crystal; symmetry; case; lab value; method; remark; result
B3PAs2; Imm2; +1.6% biaxial strain in the (100) plane; -; r²SCAN; -; theoretical bandgap energy 1.2 eV
Mo; Im-3m; -; bulk modulus 261 GPa (fiber); GGA-PBEsol; -; K_0 280 GPa
Ca3GeS; Pm-3m; -; -; AM05; -; volume per atom 28 Å³ per atom
CoRuMoW; Pmmm; -; -; PET-OMat-S (machine-learned potential); -; lowest zone-center optical phonon frequency (negative if imaginary) 90.86 cm⁻¹
gold; Im-3m; -; Au (Fm-3m): density 19.3 g/cm³ (pure); GGA-PBEsol; -; "cell parameter a 3.262 Å; D_calc 18.84 g/cm³; mean distance to the closest neighbouring atom 2.825 Å"
Ag7InSe4; C2/m; -; -; DFT-LDA; -; lowest zone-center optical phonon frequency (negative if imaginary) -41.65 cm⁻¹
Al2BiLaO6; Imm2; -; -; DFT-LDA; -; theoretical bandgap energy 3.2 eV
ordered Sb2Se0.5Te2.5; C2/m; -; -; PBE+D3(BJ); -; K_0 39 GPa
2H-germanium; -; +2.4% uniaxial strain along [11-20]; -; GFN1-xTB (tight binding); -; theoretical bandgap energy 0.0 eV
ordered PbS0.5Se0.5; C2/m; -; -; MACE-MPA-0 (machine-learned potential); without LO-TO splitting; highest Γ-point phonon frequency 191 cm⁻¹
NbAsBr; P3m1; -; -; PBE+D3(BJ); -; theoretical bandgap energy 0.0 eV
orthorhombic lead dichloride; -; +1.5% biaxial strain in the (010) plane; -; GGA-PBE; doubtful; hole effective mass (harmonic mean over directions) 2.939 m_0
chromium tantalate; Cmmm; -; -; GGA-PBE; -; d_max from Ta to its first coordination shell 2.012 Å
Li2TaNbO6; C2/m; -; -; DFT-LDA; -; formation energy from the elements -2.9 eV atom⁻¹
VNb2N3; Immm; at 4.5 GPa; -; GGA-PBEsol; -; volume per atom 10 Å³ per atom
lepidocrocite (HFeO2); Cmcm; -; HFeO2 (Pnma): ordered moment 3.8 μB (powder, for Fe, quoted from Bocquet and Kennedy); WC; not the ground state; "DOS within ~0.2 eV of E_F 0.764 states/eV per atom; spin polarisation near the Fermi level -33.61 %; largest local magnetic moment (spin contribution) 3.579 μB"